Simulation summary

Task: estimate the r2SCAN meta-GGA result for K2Pb2O3 (No. 199).
Answer: density ρ 5.95 g/cm^3 and atomization energy per atom 3.69 eV per atom
In the lab, it shows a density of 5.98 g/cm³ (cubic).

Task: estimate the DFT (PBE) result for CaLa2P2Cl2 (No. 166).
Answer: calculated Eg 1.52 eV

Task: estimate the r2SCAN+rVV10 result for PtPoO4 (C2/m).
Answer: E_f -0.76 eV per atom

Task: estimate the r2SCAN meta-GGA result for BaZn2 (No. 74).
Answer: E_f -0.20 eV per atom

Q: What does r2SCAN meta-GGA give for PbFeO3 (No. 221)?
A: The volume is 11.5 Å3/atom.

Q: What does r2SCAN meta-GGA give for Rb3YF6 (Fm-3m)?
A: The volume is 21.9 Å3/atom.
Measurements on Rb3YF6 (I4/mmm) find a volume of 20.16 Å³/atom (diffraction).

Q: What does r2SCAN+U give for RbFePdF6 (No. 166)?
A: The volume is 15.4 Å3/atom.

Q: What does DFT (PBE) give for RhAl2 (Fm-3m)?
A: The volume is 16.9 Å3/atom.